With DFT-r2SCAN, we obtain for AuHf(101) surface (P4/nmm) (Au-terminated, with Au beneath) a work function Φ of 4.4 eV. Calculations on Mg3O4Zn(001) surface (Pmmm) (terminated by a half layer of ZnO, with MgO beneath) with DFT-r2SCAN yield an out-of-plane displacement of outer zinc atoms (positive away from the slab centre) of -0.18 angstrom and an out-of-plane displacement of outer oxygen atoms (positive away from the slab centre) of -0.10 angstrom. With DFT-HSE06, we obtain for a randomly mixed alloy of CdxZn1−xSe (x = 0.25) (P6_3mc) a computed electronic band gap Eg with SOC included of 2.08 eV and a computed band-gap bowing of 0.46 eV. Experiment gives Cd0.25Zn0.75Se (alloy, F-43m) a band gap of 2.46 eV (film, 15 K, photoluminescence). With r2SCAN+rVV10 with HSE06 band edges, we obtain for N on Se's site in Ge4Se9 (Pca21) (site 4a at 0.18 0.54 0.81, in the growth that favours it most) a ΔHf (EF = E_VBM + Eg/2) of 2.76 eV.